Computed values

We ran PBEsol on Cu₅Ga (Cmmm, orthorhombic) and found that its lowest zone-center optical phonon frequency (negative if imaginary) is 138.7 1/cm.
When Mg₂ZnO₃ (Cc, monoclinic) (under biaxial strain of +2.4% in the (001) plane, other dimensions fixed) is calculated with PET-OMat-S (machine-learned potential), the energy difference ΔE with respect to the unstrained lattice is 11.99 meV atom⁻¹ and the mean in-plane stress (negative in compression) is 6.193 GPa.
When Ba2SrPbS4 (P2/m) is calculated with vdW-DF-cx, the calculated E_gap is 2.31 eV.
We ran r2SCAN on GaS (Pnnm, orthorhombic) (+1% axial strain in the [100] direction) and found that its ε(0) is 10.2. As measured, unstrained GaS (P63/mmc) has a static permittivity of 8.63 (average over crystal directions).
We ran HISS on VPt₂S₅Se (P3m1, trigonal) and found that its maximum spin magnetic moment on a single atom is 1.808 Bohr magnetons.
We ran r2SCAN on Ga₉NAs₈ (P31m, trigonal) (+1.6% (101̄0) biaxial strain) and found that its energy difference ΔE with respect to the unstrained lattice is 5.443 meV atom⁻¹ and its mean in-plane stress (negative in compression) is 2.582 GPa.
We ran r2SCAN on SnSi (Amm2, orthorhombic) and found that its largest normal-mode wavenumber at the simulation cell's Brillouin-zone center is 441.2 1/cm.
We ran PBEsol on NbFeSb half-Heusler and found that its lowest zone-center optical phonon frequency (negative if imaginary) is 211.6 1/cm, its lattice thermal conductivity (κ_xx + κ_yy + κ_zz)/3 at 300 K is 27.88 W m-1 K-1 and its orientation-averaged phonon thermal conductivity at 300 K for isotopically pure material is 28.14 W m-1 K-1. In the lab, it shows a thermal conductivity of 17 W/(m K) (polycrystal, 295 K).
We ran rVV10 on Sr2TeI2 (P-3m1) and found that its electron effective mass is 0.48 m_0.
When Zr₂InN (P6₃/mmc, hexagonal) (-0.75% axial strain in the [0001] direction) is calculated with PBEsol (remark: without LO-TO splitting), the ω_max(Γ) is 527 1/cm.
We ran r2SCAN on CaMg₂NP (P4/mmm, tetragonal) and found that its electron effective mass is 0.10 m_0.
When HfSb2 (P4/nmm) is calculated with r2SCAN+rVV10+SOC, the average volume per atom is 23.9 Å³/atom. Measurements on HfSb2 (Pnnm) find a volume of 24.00 Å³/atom (diffraction).
When Cu₂Ag (P3̄m1, trigonal) is calculated with PBEsol, the E_form is 0.13 eV/atom.
We ran HSE12s on Sr₄GeS₅ (I4, tetragonal) (at 2 gigapascals) and found that its average volume per atom is 25.4 Å³/atom.
We ran HSE06 on Sr2Au4ZnAgAl4 (C2/m) and found that its E_form is -0.52 eV/atom.
When t-ZrO₂ (-1% axial strain in the [001] direction) is calculated with PBEsol, the lowest zone-center optical phonon frequency (negative if imaginary) is 125.2 1/cm, the lattice thermal conductivity (κ_xx + κ_yy + κ_zz)/3 at 300 K is 6.143 W m-1 K-1, the lattice thermal conductivity perpendicular to the c axis at 300 K is 6.840 W m-1 K-1, the c-axis lattice thermal conductivity at 300 K is 4.750 W m-1 K-1 and the orientation-averaged phonon thermal conductivity at 300 K for isotopically pure material is 6.167 W m-1 K-1. Measurements on unstrained ZrO2 (tetragonal (Y-TZP), P42/nmc) find a thermal conductivity of 3 W/(m K) (ceramic, yttria-stabilised). Measurements on unstrained ZrO2 (tetragonal, P42/nmc) find a thermal conductivity of 2.5 W/(m K) (ceramic, 293 K, Y2O3-stabilised (Y-TZP)).